PtNbGe(001) slab (#62), 7.5 Å thick by GGA-PBEsol => work function Φ 4.48 eV
InCaAs(100) slab (#129), 12.5 Å thick by GGA-PBEsol => DOS within ~0.2 eV of E_F 0.300 states/eV per atom
V10Si6C (#162) by HSE06 => DOS within ~0.4 eV of E_F 0.492 states/eV per atom
Pd7ScGe2, (100)-oriented film, around 8 Å in thickness, indices relative to the ordered structure's axes, outermost Pd exchanged for Pt by GGA-PBEsol => work function Φ 4.99 eV
Co4V4SiGe3 (#215) by SCAN (remark: doubtful: it includes the strain energy of another functional's geometry) => E_f -0.51 eV/atom
CoMnGe (#194) by HSE06 => DOS within ~0.4 eV of E_F 0.239 states/eV per atom, spin polarization near the Fermi level -2.92 %, max. atomic spin moment m_s 3.768 Bohr magnetons; vs expt.: ordered moment = 2.4 μB (hexagonal Ni2In-type, for Mn, NMR)
VSc2O5 (#82) by r2SCAN+rVV10 (remark: doubtful: it includes the strain energy of another functional's geometry) => E_f -3.46 eV/atom
Mg2KCsSb2 (#99), Cu_{i} (q = 0), 24-atom supercell by GGA-PBEsol (remark: doubtful) => total spin moment m_s of the cell 0.406 Bohr magnetons, max. atomic spin moment m_s 0.041 Bohr magnetons
IrFeYSi2(100) slab (#119), 4.0 Å thick by r2SCAN+SOC => calculated VBM–CBM gap 0.00 eV
EuGe2-type BaSi2, W_{Ba}, 1 of 9 replaced by rVV10 => DOS within ~0.4 eV of E_F 0.475 states/eV per atom
ZrBaO3 (#140) by HSE06 => bulk modulus 160 GPa
HgCdMg2Te4 (#82) by r²SCAN => bulk modulus 39 GPa
Ga2Ca2O5 (#46), Sb_{Ca}, 1 of 8 replaced by r²SCAN => a 14.95 Å, lattice constant b 5.579 Å, unit-cell edge length c 5.392 Å, mean distance between the dopant and its 7 nearest neighbours 2.472 Å, volume change per atom 3.422 %
Ag5Al, (10-10) film, about 9 Å thick ({11-20} on the underlying hexagonal axes), with Au for the outermost Ag by LDA => work function Φ 5.24 eV
WMoY5S12 (#5) by r²SCAN (remark: doubtful: a missing or small moment may come from starting with too little spin, or none) => DOS within ~0.4 eV of E_F 0.149 states/eV per atom, excess enthalpy over a mechanical mixture of C2/m Y5Mo2S12 and C2/m Y5W2S12 -9.275 meV per atom
CaMg5La4 (P4/mmm), (101) surface, 15.4 Å film by r2SCAN+D3(BJ) => work function Φ 2.96 eV